First-principles data

At the hybrid DFT (HSE06) level, gamma-TeO2 (space group P212121) (remark: without LO-TO splitting) shows a top optical phonon of 843 cm⁻¹. As measured, TeO2 (P43212) has a highest zone-centre phonon of 786 cm⁻¹ (single crystal, 85 K, Raman scattering).